CeCuOTe (P4/nmm): theory against experiment

Lattice constant a. Experiment gives 4.15 Å (single crystal, 153 K, single-crystal X-ray diffraction). Calculations give 4.033 Å with PBEsol.

Lattice constant c. In the lab it is 9.309 Å (single crystal, 153 K, single-crystal X-ray diffraction). Calculations give 9.213 Å with PBEsol.